GGA-PBEsol run on monoclinic CaLaPd₂P₂ in C2/m, No. 12 finished: volume per atom = 19.8 Å^3/atom
GGA-PBEsol run on cubic PtBiS in P2₁3, No. 198 finished: volume per atom = 20.7 Å^3/atom
GGA-PBEsol run on monoclinic Sr₂HfBiO₆ in P2₁/c, No. 14 finished: volume per atom = 14.4 Å^3/atom
GGA-PBEsol run on orthorhombic ordered Zr₀.₅Ti₀.₅Ge₂ in F222, No. 22 finished: volume per atom = 16.6 Å^3/atom
GGA-PBEsol run on Cd2Sn2P3As in C2 finished: volume per atom = 25.8 Å^3/atom
rigid-ion Morse (force field) run on monoclinic ordered Ba₀.₅Sr₀.₅Mg₂Ti₂O₇ in Cm, No. 8 finished: volume per atom = 11.8 Å^3/atom
r²SCAN run on monoclinic Ca₅Au₂ in C2/c, No. 15 finished: volume per atom = 31.7 Å^3/atom; vs experiment: volume 31.50 Å³/atom (diffraction)
MACE-MPA-0 (machine-learned potential) run on orthorhombic Zr₃CoRh₂Cu₃Si₆ in F222, No. 22 finished: volume per atom = 14.5 Å^3/atom